Relaxed structures from a DFT study of Ba on Sc's site in Sc2O3 (Ia-3)

They can include metastable forms and reference structures, such as a clean host or a free molecule. Learned potentials proposed many of the starting structures, and made any amorphous part.

A periodic cell (BaO96Sc63, atomic moments summing to 0.9 μB), relaxed in r2SCAN:
160
Lattice="-9.8336 -9.8336 0 -9.8336 0 -9.8336 0 -9.8336 -9.8336" pbc="T T T"
Ba -19.384 -19.349 -19.395
O -11.32 -11.157 -18.56
O -13.814 -13.353 -18.378
O -16.031 -15.675 -18.284
Sc -12.659 -14.765 -17.217
Sc -12.037 -9.818 -17.157
Sc -14.769 -12.31 -16.864
Sc -9.883 -7.31 -16.78
O -16.052 -13.834 -16.158
O -8.573 -8.896 -16.222
O -13.835 -16.158 -16.051
O -13.493 -10.792 -16.134
O -15.682 -18.284 -16.034
O -10.792 -11.242 -15.995
O -18.286 -16.029 -15.679
O -13.37 -13.474 -15.692
O -11.235 -8.546 -15.619
Sc -12.314 -16.865 -14.769
Sc -14.759 -14.758 -14.756
Sc -17.216 -12.668 -14.768
Sc -9.836 -9.852 -14.767
Sc -7.384 -7.738 -14.771
Sc -12.302 -11.956 -14.739
O -13.366 -18.375 -13.82
O -16.164 -16.048 -13.832
O -11.232 -13.465 -13.821
O -8.439 -11.134 -13.831
O -13.374 -8.547 -13.818
O -10.793 -16.127 -13.497
O -15.694 -13.368 -13.471
O -13.821 -11.233 -13.467
O -8.898 -8.446 -13.49
O -10.781 -6.306 -13.457
O -13.475 -15.693 -13.368
O -18.381 -13.814 -13.354
O -8.547 -13.82 -13.375
O -6.218 -8.902 -13.372
O -11.125 -10.778 -13.349
Sc -14.776 -17.215 -12.666
Sc -9.838 -12.299 -12.654
Sc -16.867 -14.764 -12.301
Sc -11.959 -14.732 -12.305
Sc -12.651 -9.839 -12.299
Sc -7.733 -9.846 -12.31
Sc -2.791 -9.806 -12.29
Sc -11.949 -4.908 -12.282
Sc -9.84 -17.153 -12.046
Sc -14.738 -12.305 -11.951
Sc -9.849 -7.391 -11.959
Sc -4.906 -12.283 -11.949
O -11.186 -18.537 -11.36
O -8.559 -5.878 -11.252
O -8.547 -15.626 -11.236
O -13.466 -13.82 -11.23
O -18.558 -11.326 -11.161
O -15.993 -10.793 -11.241
O -6.219 -10.787 -11.245
O -11.136 -8.903 -11.234
O -10.776 -13.347 -11.126
O -8.902 -11.237 -11.136
O -4.051 -8.454 -11.143
O -13.828 -8.437 -11.134
O -5.867 -6.319 -11.139
O -10.775 -3.512 -11.106
O -11.246 -15.987 -10.791
O -16.129 -13.489 -10.782
O -6.308 -13.456 -10.781
O -13.344 -11.126 -10.779
O -3.511 -11.106 -10.774
O -8.457 -8.564 -10.796
O -11.248 -6.22 -10.789
Sc -7.301 -16.775 -9.88
Sc -2.555 -7.659 -9.908
Sc -7.397 -7.043 -9.854
Sc -9.853 -14.763 -9.839
Sc -12.3 -12.653 -9.836
Sc -17.168 -12.034 -9.785
Sc -7.392 -11.959 -9.848
Sc -14.762 -9.84 -9.849
Sc -9.848 -9.847 -9.846
Sc -4.943 -9.849 -9.848
Sc -12.309 -7.731 -9.845
Sc -9.848 -4.944 -9.841
Sc -4.934 -4.927 -9.841
Sc -12.282 -2.78 -9.81
O -8.445 -13.491 -8.895
O -11.238 -11.137 -8.897
O -16.234 -8.567 -8.909
O -6.356 -8.564 -8.909
O -13.371 -6.213 -8.901
O -3.577 -6.2 -8.912
O -8.448 -3.736 -8.927
O -8.904 -16.23 -8.573
O -5.877 -11.254 -8.555
O -10.796 -8.458 -8.559
O -8.913 -6.363 -8.56
O -13.814 -13.38 -8.546
O -15.593 -11.226 -8.547
O -8.563 -10.795 -8.454
O -6.229 -5.874 -8.458
O -11.14 -4.032 -8.452
O -11.131 -13.831 -8.439
O -13.491 -8.892 -8.443
O -3.721 -8.919 -8.447
O -1.297 -8.15 -8.36
O -8.349 -1.282 -8.148
Sc -9.846 -12.31 -7.73
Sc -14.771 -7.384 -7.734
Sc -4.954 -7.387 -7.738
Sc -9.865 -2.529 -7.67
Sc -7.739 -14.768 -7.381
Sc -7.042 -9.856 -7.393
Sc -11.961 -9.847 -7.389
Sc -7.739 -4.955 -7.393
Sc -2.826 -4.936 -7.383
Sc -16.794 -9.9 -7.316
Sc -9.854 -7.397 -7.038
Sc -4.891 -2.475 -7.018
O -13.452 -10.78 -6.304
O -8.562 -8.917 -6.34
O -11.14 -5.869 -6.322
O -1.311 -5.815 -6.264
O -6.212 -3.993 -6.331
O -8.903 -13.37 -6.213
O -10.784 -11.245 -6.214
O -5.869 -8.459 -6.228
O -3.993 -6.327 -6.215
O -8.907 -3.579 -6.198
O -6.323 -11.141 -5.864
O -11.251 -8.559 -5.868
O -8.458 -6.232 -5.869
O -3.516 -3.643 -5.852
O -6.261 -1.316 -5.813
Sc -7.378 -7.733 -4.957
Sc -12.288 -11.948 -4.904
Sc -9.854 -9.854 -4.939
Sc -4.925 -9.846 -4.932
Sc -2.479 -7.014 -4.895
Sc -9.843 -4.928 -4.935
Sc -4.926 -4.924 -4.93
Sc -0.011 -4.896 -4.89
Sc -7.38 -2.826 -4.94
Sc -4.897 -0.009 -4.902
O -8.454 -11.145 -4.035
O -6.324 -6.214 -3.992
O -1.395 -3.625 -3.96
O -8.911 -8.443 -3.708
O -6.194 -8.912 -3.579
O -5.851 -3.521 -3.643
O -3.967 -1.393 -3.628
O -11.11 -10.775 -3.51
O -3.642 -5.852 -3.52
Sc -9.815 -12.289 -2.777
Sc -4.931 -7.382 -2.824
Sc -7.645 -9.916 -2.553
Sc -7.013 -4.894 -2.482
O -3.624 -3.961 -1.392
O -8.121 -8.36 -1.312
O -5.812 -6.26 -1.311
Sc -4.893 -4.889 -0.008

A periodic cell (BaO48Sc31, charge +1), relaxed in HSE06 with forces of up to 0.12 eV/Å left:
80
Lattice="0 0 -9.8336 0 9.8336 0 9.8336 0 0" pbc="T T T"
Sc 2.553 2.963 -9.801
Sc 9.81 4.932 -9.79
Sc 4.964 4.956 -9.829
Sc 7.408 7.088 -9.771
Sc 2.529 7.603 -9.759
Sc 4.91 9.825 -9.829
Ba 0.326 0.304 -9.739
O 3.274 1.234 -9.024
O 6.26 3.652 -8.869
O 1.4 6.104 -8.881
O 8.395 8.542 -8.728
O 0.943 3.43 -8.539
O 5.874 6.311 -8.518
O 4.051 8.452 -8.512
O 6.079 0.956 -8.427
O 8.597 1.636 -8.374
O 3.624 3.981 -8.447
O 8.539 5.834 -8.417
O 1.45 8.61 -8.184
Sc 4.911 2.484 -7.709
Sc 9.808 7.345 -7.664
Sc 7.666 0.045 -7.361
Sc 7.02 4.919 -7.362
Sc 2.083 4.885 -7.348
Sc 2.839 9.754 -7.307
Sc 4.95 7.37 -7.002
Sc 9.773 2.492 -6.94
O 8.518 3.999 -6.261
O 3.626 5.828 -6.317
O 6.226 8.888 -6.289
O 1.284 0.941 -6.22
O 3.985 1.387 -6.25
O 5.831 3.524 -6.201
O 0.931 6.255 -6.198
O 8.889 8.444 -6.142
O 1.375 3.619 -5.818
O 6.314 6.205 -5.827
O 3.582 8.514 -5.803
O 8.456 1.293 -5.744
Sc 2.551 2.131 -4.973
Sc 2.467 6.962 -4.962
Sc 4.982 0.002 -4.933
Sc 7.338 2.828 -4.899
Sc 4.921 4.929 -4.898
Sc 9.819 4.948 -4.91
Sc 7.378 7.728 -4.88
Sc 9.778 9.758 -4.937
O 1.376 8.487 -4.089
O 6.293 1.317 -3.965
O 3.531 3.628 -3.97
O 8.446 6.232 -3.951
O 3.658 0.908 -3.617
O 8.844 3.593 -3.644
O 3.972 6.319 -3.613
O 5.878 8.456 -3.617
O 6.19 4.001 -3.507
O 1.294 5.829 -3.53
O 8.577 8.906 -3.46
O 1.042 1.483 -3.447
Sc 4.905 2.457 -2.809
Sc 0.025 7.353 -2.774
Sc 2.376 9.46 -2.651
Sc 2.811 4.935 -2.451
Sc 7.031 0.046 -2.437
Sc 7.681 5.011 -2.447
O 1.465 1.347 -2.051
Sc 9.636 2.682 -2.131
Sc 4.996 7.36 -2.1
O 8.421 1.2 -1.509
O 6.229 5.893 -1.354
O 1.224 8.248 -1.382
O 3.744 8.824 -1.382
O 5.767 1.39 -1.282
O 4 3.572 -1.294
O 1.27 3.972 -1.34
O 8.901 6.361 -1.251
O 8.367 3.746 -0.924
O 3.575 6.179 -0.926
O 6.361 8.578 -0.924
Sc 7.275 2.171 -0.002

A periodic cell (BaO48Sc31, net moment 1 μB), relaxed in HSE06 with forces of up to 0.16 eV/Å left:
80
Lattice="0 0 -9.8336 0 9.8336 0 9.8336 0 0" pbc="T T T"
Sc 9.806 4.912 -9.824
Sc 7.385 7.061 -9.789
Sc 2.509 7.611 -9.789
Ba 0.257 0.247 -9.667
O 3.342 1.247 -8.962
O 6.243 3.639 -8.9
O 1.389 6.092 -8.905
O 8.326 8.497 -8.695
O 0.927 3.41 -8.58
O 3.607 3.968 -8.484
O 5.859 6.292 -8.533
O 4.048 8.435 -8.54
O 6.071 0.936 -8.443
O 8.547 1.653 -8.368
O 8.526 5.803 -8.438
O 1.454 8.562 -8.171
Sc 4.868 2.454 -7.739
Sc 9.789 7.315 -7.656
Sc 2.085 4.867 -7.39
Sc 7.002 4.894 -7.382
Sc 7.636 0.038 -7.341
Sc 2.841 9.755 -7.328
Sc 9.761 2.493 -6.967
Sc 4.939 7.359 -7.019
O 1.261 0.929 -6.316
O 8.508 4 -6.266
O 3.616 5.825 -6.336
O 6.208 8.878 -6.287
O 3.97 1.375 -6.24
O 5.824 3.51 -6.221
O 0.926 6.244 -6.208
O 8.886 8.439 -6.14
O 1.366 3.612 -5.851
O 8.442 1.291 -5.757
O 6.308 6.195 -5.849
O 3.577 8.509 -5.827
Sc 2.484 2.106 -4.962
Sc 2.458 6.984 -4.966
Sc 7.338 2.822 -4.907
Sc 4.909 4.914 -4.926
Sc 9.821 4.934 -4.917
Sc 7.382 7.72 -4.887
Sc 4.952 9.829 -4.93
Sc 9.801 9.794 -4.924
O 1.386 8.513 -4.072
O 6.286 1.307 -3.981
O 3.513 3.619 -3.997
O 8.446 6.215 -3.963
O 3.652 0.909 -3.617
O 0.983 1.421 -3.594
O 8.864 3.567 -3.645
O 1.298 5.844 -3.557
O 3.978 6.31 -3.642
O 5.875 8.452 -3.627
O 6.188 3.99 -3.529
O 8.564 8.89 -3.476
Sc 4.888 2.449 -2.831
Sc 0.031 7.362 -2.789
Sc 2.263 9.64 -2.591
Sc 7.032 0.041 -2.453
Sc 2.814 4.941 -2.479
Sc 7.694 4.973 -2.451
Sc 9.75 2.59 -2.187
Sc 4.963 7.374 -2.119
O 8.447 1.175 -1.536
O 1.74 1.437 -1.478
O 1.269 4.031 -1.396
O 6.215 5.881 -1.378
O 1.178 8.267 -1.378
O 3.706 8.848 -1.412
O 5.773 1.389 -1.303
O 4.004 3.583 -1.327
O 8.887 6.348 -1.27
O 8.398 3.705 -0.956
O 3.562 6.189 -0.95
O 6.345 8.568 -0.942
Sc 2.513 2.901 -0.066
Sc 7.277 2.178 -0.034
Sc 4.934 4.941 -0.015
Sc 4.891 9.821 -0.017

A periodic cell (BaO48Sc31, charge -1), relaxed in HSE06:
80
Lattice="0 0 -9.8336 0 9.8336 0 9.8336 0 0" pbc="T T T"
Sc 7.392 7.054 -9.788
Sc 2.503 7.631 -9.793
Ba 0.263 0.264 -9.569
O 3.421 1.262 -8.9
O 6.252 3.64 -8.897
O 1.396 6.09 -8.904
O 8.309 8.483 -8.682
O 0.934 3.421 -8.572
O 3.626 3.981 -8.461
O 5.864 6.291 -8.522
O 4.068 8.431 -8.54
O 6.089 0.929 -8.438
O 8.534 5.793 -8.434
O 8.533 1.688 -8.35
O 1.483 8.533 -8.146
Sc 4.874 2.446 -7.733
Sc 9.793 7.306 -7.649
Sc 2.1 4.875 -7.388
Sc 7.007 4.894 -7.374
Sc 7.631 0.041 -7.33
Sc 2.867 9.764 -7.326
Sc 9.764 2.509 -6.967
Sc 4.949 7.364 -7.006
O 1.262 0.934 -6.413
O 3.625 5.84 -6.321
O 6.204 8.893 -6.265
O 3.98 1.372 -6.208
O 5.839 3.513 -6.208
O 8.516 4.017 -6.248
O 0.936 6.253 -6.193
O 8.881 8.428 -6.144
O 1.372 3.626 -5.853
O 8.431 1.294 -5.766
O 6.316 6.2 -5.839
O 3.585 8.517 -5.818
Sc 2.445 2.1 -4.96
Sc 4.941 -0.001 -4.896
Sc 7.364 2.828 -4.885
Sc 4.915 4.916 -4.918
Sc 9.833 4.937 -4.893
Sc 2.46 7.008 -4.94
Sc 7.396 7.729 -4.877
Sc 9.832 9.822 -4.934
O 6.291 1.312 -3.969
O 3.512 3.626 -3.994
O 8.459 6.221 -3.953
O 1.4 8.534 -4.041
O 0.929 1.396 -3.744
O 3.64 0.937 -3.581
O 8.893 3.568 -3.63
O 3.994 6.316 -3.633
O 5.881 8.459 -3.613
O 6.2 3.994 -3.518
O 1.312 5.865 -3.543
O 8.569 8.898 -3.484
Sc 4.893 2.46 -2.826
Sc 0.045 7.392 -2.78
Sc 2.828 4.949 -2.469
Sc 2.185 9.793 -2.528
Sc 7.054 0.046 -2.441
Sc 7.728 4.956 -2.437
Sc 0.04 2.504 -2.203
Sc 4.956 7.397 -2.105
O 8.483 1.152 -1.524
O 1.294 4.068 -1.402
O 6.221 5.881 -1.375
O 1.152 8.31 -1.351
O 3.689 8.881 -1.405
O 5.792 1.4 -1.299
O 1.688 1.484 -1.301
O 4.016 3.585 -1.317
O 8.897 6.349 -1.265
O 8.428 3.689 -0.953
O 3.568 6.204 -0.941
O 6.349 8.569 -0.936
Sc 2.508 2.867 -0.069
Sc 7.306 2.185 -0.04
Sc 4.937 4.941 -0.001
Sc 9.822 4.899 -0.001
Sc 4.899 9.832 -0.011

A periodic cell (BaO48Sc31, net moment 1 μB), relaxed in HSE06 with forces of up to 0.16 eV/Å left:
80
Lattice="0 0 -9.8336 0 9.8336 0 9.8336 0 0" pbc="T T T"
Sc 7.364 7.052 -9.811
Ba 0.269 0.191 -9.57
O 3.404 1.255 -8.913
O 6.241 3.633 -8.91
O 1.432 6.231 -8.861
O 8.272 8.465 -8.667
O 0.924 3.512 -8.578
O 4.029 8.441 -8.568
O 6.083 0.932 -8.451
O 3.61 3.984 -8.472
O 5.845 6.285 -8.541
O 8.551 1.668 -8.378
O 8.514 5.772 -8.449
O 1.439 8.347 -8.137
Sc 4.865 2.451 -7.752
Sc 9.635 7.252 -7.579
Sc 2.104 4.873 -7.352
Sc 6.98 4.875 -7.38
Sc 7.606 0.049 -7.332
Sc 2.898 9.774 -7.325
Sc 9.749 2.51 -6.992
Sc 4.935 7.355 -7.024
O 1.241 0.872 -6.498
O 8.506 4.012 -6.262
O 3.616 5.836 -6.322
O 6.184 8.886 -6.278
O 3.966 1.353 -6.232
O 5.823 3.502 -6.222
O 0.907 6.227 -6.19
O 8.845 8.427 -6.136
O 1.37 3.599 -5.868
O 6.306 6.197 -5.859
O 8.431 1.297 -5.787
O 3.576 8.514 -5.838
Sc 2.451 2.095 -4.969
Sc 7.356 2.82 -4.896
Sc 4.911 4.912 -4.927
Sc 9.822 4.914 -4.887
Sc 2.448 7.007 -4.948
Sc 7.37 7.721 -4.874
Sc 4.939 9.825 -4.901
Sc 9.818 9.82 -4.945
O 1.389 8.536 -4.062
O 6.289 1.304 -3.979
O 3.505 3.615 -4.014
O 8.448 6.212 -3.963
O 0.93 1.395 -3.771
O 3.987 6.31 -3.65
O 3.636 0.939 -3.596
O 8.879 3.552 -3.631
O 1.305 5.857 -3.554
O 5.878 8.46 -3.623
O 6.192 3.99 -3.53
O 8.564 8.897 -3.493
Sc 4.893 2.456 -2.836
Sc 0.037 7.387 -2.804
Sc 2.171 9.807 -2.557
Sc 7.06 0.049 -2.45
Sc 2.822 4.932 -2.499
Sc 7.718 4.949 -2.458
Sc 0.037 2.492 -2.205
Sc 4.972 7.386 -2.142
O 8.499 1.139 -1.502
O 1.288 4.084 -1.396
O 6.214 5.875 -1.392
O 1.165 8.311 -1.39
O 3.702 8.883 -1.443
O 5.801 1.401 -1.31
O 1.656 1.477 -1.297
O 4 3.573 -1.328
O 8.89 6.356 -1.273
O 8.436 3.696 -0.953
O 3.565 6.194 -0.975
O 6.345 8.569 -0.95
Sc 2.492 2.874 -0.078
Sc 2.581 7.657 -0.093
Sc 4.906 0.01 -0.033
Sc 7.31 2.18 -0.046
Sc 4.933 4.925 -0.017
Sc 9.787 4.907 -0.037

A periodic cell (BaO48Sc31, charge +3, net moment 4 μB), relaxed in HSE06 with forces of up to 0.13 eV/Å left:
80
Lattice="0 0 -9.8336 0 9.8336 0 9.8336 0 0" pbc="T T T"
Sc 9.832 4.913 -9.818
Sc 7.37 7.03 -9.803
Ba 0.157 0.187 -9.689
O 3.444 1.258 -8.94
O 6.217 3.666 -8.905
O 1.391 6.212 -8.855
O 8.316 8.458 -8.656
O 0.896 3.41 -8.588
O 3.989 8.443 -8.552
O 3.591 3.989 -8.466
O 8.52 5.753 -8.456
O 5.852 6.306 -8.538
O 6.21 0.999 -8.396
O 8.424 1.68 -8.417
O 1.387 8.488 -8.104
Sc 4.859 2.504 -7.709
Sc 9.656 7.232 -7.588
Sc 6.988 4.901 -7.36
Sc 2.101 4.888 -7.342
Sc 2.894 9.791 -7.308
Sc 7.64 9.76 -7.24
Sc 4.917 7.341 -7.021
Sc 9.784 2.522 -6.938
O 1.25 0.889 -6.409
O 8.51 4.002 -6.271
O 3.611 5.828 -6.323
O 6.183 8.859 -6.282
O 3.978 1.37 -6.241
O 5.825 3.518 -6.22
O 0.923 6.241 -6.196
O 8.852 8.408 -6.084
O 1.361 3.596 -5.857
O 8.455 1.279 -5.808
O 6.305 6.198 -5.846
O 3.567 8.518 -5.835
Sc 2.507 2.112 -4.967
Sc 2.456 6.994 -4.95
Sc 7.341 2.813 -4.919
Sc 4.912 4.918 -4.922
Sc 9.817 4.951 -4.915
Sc 7.349 7.689 -4.857
Sc 4.935 9.825 -4.924
Sc 9.814 9.794 -4.907
O 1.375 8.51 -4.056
O 6.282 1.3 -3.994
O 3.512 3.614 -4.002
O 8.441 6.231 -3.948
O 8.882 3.583 -3.669
O 3.653 0.918 -3.61
O 1.015 1.41 -3.634
O 3.992 6.315 -3.645
O 5.879 8.466 -3.617
O 6.194 3.977 -3.538
O 1.297 5.84 -3.544
O 8.582 8.943 -3.397
Sc 4.883 2.462 -2.844
Sc 0.035 7.349 -2.774
Sc 2.271 9.645 -2.612
Sc 6.98 0.022 -2.504
Sc 2.836 4.944 -2.504
Sc 7.686 4.963 -2.501
Sc 0.093 2.664 -2.298
Sc 4.983 7.355 -2.138
O 8.492 1.346 -1.62
O 1.736 1.411 -1.409
O 1.309 4.043 -1.379
O 6.223 5.869 -1.383
O 1.169 8.304 -1.363
O 3.729 8.852 -1.415
O 5.782 1.372 -1.306
O 4.017 3.579 -1.318
O 8.897 6.268 -1.262
O 8.411 3.576 -1.01
O 3.559 6.196 -0.975
O 6.373 8.572 -0.942
Sc 7.136 2.252 -0.076
Sc 2.567 7.621 -0.061
Sc 2.55 2.896 -0.042
Sc 4.915 4.967 -0.01
Sc 4.912 9.788 -0.033

A periodic cell (BaO48Sc31, charge +1, net moment 2 μB), relaxed in HSE06 with forces of up to 0.13 eV/Å left:
80
Lattice="0 0 -9.8336 0 9.8336 0 9.8336 0 0" pbc="T T T"
Sc 7.363 7.062 -9.799
Ba 0.24 0.18 -9.647
O 3.323 1.24 -8.96
O 6.243 3.635 -8.902
O 1.429 6.236 -8.849
O 8.298 8.485 -8.667
O 0.93 3.517 -8.572
O 4.026 8.45 -8.557
O 3.605 3.979 -8.481
O 5.847 6.29 -8.54
O 6.075 0.944 -8.444
O 8.579 1.644 -8.386
O 8.516 5.784 -8.446
O 1.428 8.378 -8.134
Sc 4.869 2.461 -7.745
Sc 9.65 7.266 -7.574
Sc 6.986 4.882 -7.377
Sc 7.62 0.054 -7.333
Sc 2.102 4.868 -7.338
Sc 2.874 9.763 -7.312
Sc 9.755 2.504 -6.983
Sc 4.944 7.358 -7.023
O 1.253 0.887 -6.394
O 8.507 4.006 -6.264
O 3.618 5.832 -6.326
O 6.201 8.881 -6.286
O 3.966 1.358 -6.25
O 5.817 3.502 -6.223
O 0.91 6.219 -6.19
O 8.861 8.446 -6.121
O 1.371 3.592 -5.852
O 6.311 6.197 -5.855
O 8.447 1.301 -5.768
O 3.581 8.509 -5.833
Sc 2.493 2.104 -4.965
Sc 2.455 6.988 -4.96
Sc 7.341 2.824 -4.905
Sc 4.918 4.917 -4.923
Sc 9.821 4.916 -4.895
Sc 7.369 7.718 -4.872
Sc 4.959 9.825 -4.922
Sc 9.797 9.804 -4.925
O 1.382 8.522 -4.084
O 6.294 1.307 -3.979
O 3.516 3.613 -4.009
O 8.444 6.212 -3.962
O 3.654 0.919 -3.617
O 0.988 1.428 -3.611
O 8.86 3.555 -3.633
O 1.3 5.846 -3.55
O 3.981 6.309 -3.645
O 5.881 8.456 -3.626
O 6.19 3.992 -3.527
O 8.57 8.9 -3.474
Sc 4.897 2.453 -2.831
Sc 0.027 7.365 -2.801
Sc 2.255 9.662 -2.61
Sc 7.047 0.047 -2.451
Sc 2.818 4.928 -2.5
Sc 7.696 4.973 -2.46
Sc 9.76 2.577 -2.179
Sc 4.987 7.373 -2.143
O 8.475 1.161 -1.502
O 1.704 1.436 -1.45
O 1.273 4.045 -1.385
O 6.217 5.881 -1.386
O 1.192 8.279 -1.4
O 3.721 8.857 -1.436
O 5.791 1.399 -1.303
O 3.995 3.574 -1.324
O 8.89 6.365 -1.265
O 3.566 6.179 -0.969
O 8.413 3.714 -0.945
O 6.352 8.574 -0.942
Sc 2.509 2.913 -0.057
Sc 2.597 7.635 -0.069
Sc 4.91 0.006 -0.028
Sc 7.296 2.175 -0.028
Sc 4.945 4.928 -0.018
Sc 9.777 4.922 -0.022

A periodic cell (BaO48Sc31, charge +1), relaxed in DD-RSH-CAM with forces of up to 0.18 eV/Å left:
80
Lattice="0 0 -9.8336 0 9.8336 0 9.8336 0 0" pbc="T T T"
Ba 0.298 0.277 -9.758
Sc 2.557 2.968 -9.789
Sc 9.812 4.934 -9.788
Sc 4.965 4.957 -9.827
Sc 7.405 7.085 -9.771
Sc 2.531 7.6 -9.76
Sc 4.912 9.826 -9.829
O 3.287 1.242 -9.016
O 6.258 3.65 -8.867
O 1.398 6.109 -8.877
O 8.387 8.53 -8.718
O 0.95 3.443 -8.531
O 5.877 6.305 -8.515
O 4.047 8.458 -8.511
O 6.084 0.962 -8.432
O 8.602 1.628 -8.376
O 3.626 3.981 -8.444
O 8.539 5.836 -8.421
O 1.449 8.612 -8.192
Sc 4.915 2.485 -7.704
Sc 9.811 7.345 -7.659
Sc 7.663 0.044 -7.36
Sc 7.023 4.92 -7.361
Sc 2.086 4.89 -7.346
Sc 2.836 9.756 -7.31
Sc 4.951 7.372 -7.003
Sc 9.773 2.493 -6.945
O 3.981 1.385 -6.252
O 8.517 3.996 -6.256
O 3.625 5.833 -6.307
O 6.228 8.889 -6.283
O 1.286 0.944 -6.212
O 5.837 3.531 -6.201
O 0.934 6.251 -6.198
O 8.886 8.448 -6.143
O 1.372 3.617 -5.821
O 6.309 6.209 -5.83
O 3.585 8.513 -5.809
O 8.461 1.295 -5.748
Sc 2.55 2.133 -4.972
Sc 2.468 6.964 -4.96
Sc 4.979 0.002 -4.933
Sc 7.341 2.827 -4.897
Sc 4.923 4.929 -4.896
Sc 9.819 4.946 -4.91
Sc 7.378 7.729 -4.88
Sc 9.779 9.756 -4.939
O 1.375 8.487 -4.084
O 6.284 1.32 -3.964
O 3.538 3.624 -3.966
O 8.451 6.234 -3.949
O 3.651 0.907 -3.623
O 8.842 3.602 -3.64
O 3.97 6.314 -3.607
O 5.88 8.461 -3.615
O 1.033 1.479 -3.453
O 6.194 3.998 -3.511
O 1.298 5.829 -3.535
O 8.574 8.904 -3.465
Sc 4.905 2.458 -2.807
Sc 0.026 7.348 -2.778
Sc 2.379 9.46 -2.65
Sc 7.028 0.048 -2.44
Sc 2.813 4.935 -2.449
Sc 7.681 5.011 -2.446
O 1.441 1.333 -2.069
Sc 9.637 2.682 -2.135
Sc 4.996 7.361 -2.098
O 8.41 1.212 -1.517
O 1.235 8.237 -1.393
O 3.745 8.825 -1.379
O 5.769 1.387 -1.284
O 3.996 3.577 -1.293
O 1.274 3.962 -1.332
O 6.231 5.895 -1.35
O 8.899 6.357 -1.255
O 8.377 3.746 -0.926
O 3.582 6.182 -0.925
O 6.358 8.575 -0.926
Sc 7.278 2.176 0

A periodic cell (BaO48Sc31, net moment 1 μB), relaxed in DD-RSH-CAM with forces of up to 0.16 eV/Å left:
80
Lattice="0 0 -9.8336 0 9.8336 0 9.8336 0 0" pbc="T T T"
Sc 7.384 7.055 -9.795
Sc 2.506 7.611 -9.799
Ba 0.214 0.217 -9.671
O 3.367 1.266 -8.941
O 6.245 3.639 -8.895
O 1.387 6.085 -8.91
O 8.326 8.491 -8.697
O 0.939 3.437 -8.568
O 3.624 3.986 -8.462
O 5.865 6.292 -8.531
O 4.045 8.442 -8.543
O 6.077 0.937 -8.446
O 8.553 1.654 -8.374
O 8.533 5.803 -8.45
O 1.459 8.558 -8.189
Sc 4.877 2.447 -7.728
Sc 9.793 7.321 -7.655
Sc 2.089 4.881 -7.374
Sc 7.006 4.902 -7.381
Sc 7.636 0.041 -7.338
Sc 2.836 9.759 -7.327
Sc 9.761 2.494 -6.974
Sc 4.944 7.367 -7.02
O 1.26 0.934 -6.344
O 8.507 4.002 -6.264
O 3.617 5.838 -6.324
O 6.206 8.889 -6.279
O 3.959 1.369 -6.23
O 5.831 3.518 -6.223
O 0.926 6.242 -6.21
O 8.88 8.446 -6.147
O 1.356 3.612 -5.853
O 6.301 6.202 -5.852
O 8.436 1.301 -5.768
O 3.576 8.507 -5.832
Sc 2.459 6.981 -4.962
Sc 2.448 2.099 -4.942
Sc 7.335 2.825 -4.91
Sc 4.91 4.913 -4.926
Sc 9.82 4.933 -4.915
Sc 7.385 7.727 -4.893
Sc 4.942 9.828 -4.926
Sc 9.807 9.824 -4.923
O 1.379 8.502 -4.078
O 6.273 1.314 -3.981
O 3.518 3.614 -3.992
O 8.449 6.218 -3.967
O 3.644 0.912 -3.602
O 0.974 1.379 -3.612
O 8.855 3.574 -3.648
O 1.3 5.84 -3.554
O 3.973 6.298 -3.635
O 5.872 8.456 -3.625
O 6.188 3.987 -3.532
O 8.557 8.889 -3.487
Sc 4.887 2.453 -2.826
Sc 0.025 7.36 -2.8
Sc 2.248 9.636 -2.627
Sc 7.024 0.038 -2.461
Sc 2.814 4.926 -2.481
Sc 7.696 4.972 -2.455
Sc 9.742 2.56 -2.228
Sc 4.958 7.377 -2.119
O 8.444 1.175 -1.55
O 1.784 1.427 -1.364
O 1.282 3.964 -1.405
O 6.22 5.885 -1.376
O 1.18 8.28 -1.401
O 3.696 8.852 -1.413
O 5.782 1.389 -1.306
O 4.005 3.586 -1.312
O 8.89 6.338 -1.279
O 8.407 3.697 -0.97
O 3.566 6.187 -0.953
O 6.338 8.563 -0.946
Sc 7.282 2.182 -0.033
Sc 2.539 2.934 -0.007
Sc 4.947 4.949 -0.011
Sc 9.808 4.904 -0.004
Sc 4.895 9.825 -0.018
